First-principles data

1. LaAl2SbO6 (P4/mmm), 2 + 2 superlattice: PBEsol+D3(BJ) formation energy -2.81 eV/atom
2. Zr2CaBaO6 (Amm2): DFT-LDA computed band gap 3.27 eV
3. HfPbO3 (P4mm): HSE06@PBE computed band gap 3.25 eV [experiment: HfPbO3 (perovskite, Pbam): band gap 3.4 eV (optical measurement)]
4. MoWP2Sb2 (Cm): LDA+SOC density of states within about 0.4 eV of the Fermi level 0.461 states/eV per atom
5. Sn2KCsP2 (P3m1), 2 + 2 superlattice: DFT-LDA electron effective mass 0.15 m_e
6. Ru2Cu2NbTaTi2 (Pmmm), 1 + 1 superlattice: r2SCAN meta-GGA mean distance from Cu to its 8 nearest neighbours 2.689 Å
7. GeSb2Te4, two-dimensional crystal: rev-vdW-DF2 formation energy -0.06 eV/atom
8. Nb2TiHfC2N2 (P3m1), 2 + 2 superlattice: r2SCAN meta-GGA formation energy -1.21 eV/atom